1. Cr3AlB4 (space group Pmmm), -1.5% uniaxial strain along [010]: PBEsol lattice constant a 2.912 Å, b-axis length 2.875 Å, c-axis lattice parameter 8.068 Å, density ρ 5.562 g/cm^3, nearest-neighbor distance averaged over all atoms 1.943 Å, minimum first-shell coordination distance d_min of B 1.718 Å; vs lab value: Cr3AlB4 (Pmmm): a = 2.96, b = 2.98, c = 8.01 Å (diffraction, on the paper's own axes)